Calculated properties

According to DFT (r2SCAN), lead titanate [Pm-3m] (at 20 GPa) has a volume of 11 A^3/atom. In the lab, PbTiO3 (P4mm) at ambient pressure shows a volume of 12.63 Å³/atom (diffraction).
At the MACE-MPA-0 (machine-learned potential) level, Ru4GeSi3 [R3] shows a volume of 14 A^3/atom.
According to DFT (LDA), Ge4SSe3 [Pm] (+3.6% uniaxial deformation along [100]) has a volume of 21 A^3/atom.
At the DFT-PBE level, MoWN2 [Pmm2] (biaxially strained by +3% in the (010) plane) shows a volume of 11 A^3/atom.
According to SevenNet-0 (machine-learned potential), Nb4CN3 [P-3m1] has a volume of 11 A^3/atom.
At the DFT-PBE level, barium stannate [Imma] shows a volume of 15 A^3/atom. When BaSnO3 (Pm-3m) is measured, the volume is 13.87 Å³/atom (diffraction).
According to PBE+D3(BJ), GaBNP [P-6m2] has a volume of 16 A^3/atom.
At the WC level, rock-salt tantalum carbide [Fm-3m] shows a volume of 11 A^3/atom. In the lab, it shows a volume of 11.04 Å³/atom (diffraction).
At the DFT-PBE level, Bi2PdPtLa2 [R3m] shows a volume of 28 A^3/atom.
At the PBE+D3 level, BiSbTe3 [R3m] shows a volume of 33 A^3/atom.
According to DFT-PBE, Sb3InO4Se2 [Amm2] has a volume of 18 A^3/atom.
At the SevenNet-0 (machine-learned potential) level, rhombohedral TaBiBa2O6 shows a volume of 16 A^3/atom.
At the DFT-PBEsol level, HfN [P63/mmc] shows a volume of 11 A^3/atom. As measured, HfN (Fm-3m) has a volume of 11.53 Å³/atom (diffraction).
According to GFN1-xTB (tight binding), AlB5As6 [Amm2] (at 1 GPa) has a volume of 17 A^3/atom.
At the GFN1-xTB (tight binding) level, Si2CGe [P3m1] (at 4 GPa) shows a volume of 16 A^3/atom.
At the DFT (r2SCAN) level, ScNa3As2 [Cmmm] (at 4 GPa) shows a volume of 26 A^3/atom.